Formula; Space group; Case; Theory; Remark; Bulk modulus B0 [GPa]; expt.
Fe2Co2Ni5; C2/m; -; MACE-MPA-0 (machine-learned potential); -; 191; -
UPd2Al3; P6/mmm; -; PBEsol+D3(BJ)-ATM; not the ground state; 144; bulk modulus = 159 GPa (powder, 295 K, synchrotron XRD in diamond anvil cell)
TiMnCoGa; F-43m; -; DFT-LDA; -; 223; -
Y2Ga2Se; R-3m; -; PET-MAD-S 1.6 (machine-learned potential); -; 72; -
CdZrN2; I41/amd; -; PET-OMat-S (machine-learned potential); -; 169; -
Ta3Ni; Pm-3n; on the lattice of Ta3Pd; EAM (force field); -; 116; -
SrMnSeO6; P312; -; DFT (PBEsol); -; 116; -
Co6Sn5Al; Cmmm; -; DFT (PBEsol); -; 144; -
LaAu5; F-43m; -; r2SCAN meta-GGA; -; 121; -
Ta3W2; I4/mmm; -; DFT (PBEsol); -; 247; Ta0.6W0.4 (alloy, Im-3m): bulk modulus = 237.9 GPa (298 K, ultrasonic pulse superposition)
PtAl5; P-3m1; on the lattice of NiAl5; DFT (PBEsol); -; 139; -
Cu2SiSe4; I-42m; -; SevenNet-0 (machine-learned potential); -; 36; -
Na6CuS4; P63mc; -; PET-OMat-S (machine-learned potential); -; 32; -
HfH2Te2; C2/m; -; r²SCAN+D3(BJ); -; 12; -
TiNbGa2As2; P4mm; on the lattice of TiNbSi2As2; HSE06 hybrid DFT; -; 172; -
Fe4AuGeC2; P-6m2; -; DFT (PBEsol); -; 214; -